{"formula": "SrGa2S4", "sg": "Fddd", "xc": "BEEF-vdW", "lattice parameter a [Å]": 12.424, "cell parameter along the b axis [Å]": 20.861, "cell length c [Å]": 21.290, "observed": "a = 12.222, b = 20.501, c = 20.843 Å (orthorhombic layered, single crystal, 293 K, Fddd setting, single-crystal XRD, on the paper's own axes)"}